Calculated properties

| compound | symmetry | system | theory | result | experimental value |
|---|---|---|---|---|---|
| Rb2P2MnS6 | P21/c, No. 14 | - | PBEsol | magnetic moment 0.45 μB per atom | - |
| Y4As3Te | P63/mmc, No. 194 | point defect I_Te, 1 in 6 | PET-OMAD-S (machine-learned potential) | substitution energy 0.79 eV | - |
| copper selenophosphate | P-43m, No. 215 | point defect I_Se, 1 in 16 | HSE06 | density of states within about 0.4 eV of the Fermi level 0.231 states/eV per atom | - |
| SrGe2P2 | R-3m, No. 166 | nanosheet, 2 layers | rev-vdW-DF2 | electron affinity 3.90 eV | - |
| CsSn2Br5 | I4/mcm, No. 140 | - | vdW-DF-cx | volume 33.3 Å³ per atom | volume 34.36 Å³/atom (diffraction) |
| ScCo4Zn | F-43m, No. 216 | point defect V_Zn⁰, 24-atom cell, from the pure elements | PET-OMat-S (machine-learned potential) | formation energy 2.21 eV | - |
| ScCu5Ga7 | C2, No. 5 | point defect V_Ga⁰ (next to 6 Cu, 7 Ga and 1 Sc), 26-atom cell, from the pure elements | r2SCAN | formation energy 1.19 eV | - |
| Fe3CoRh4As8 | Cm, No. 8 | - | r2SCAN | volume 14.4 Å³ per atom | - |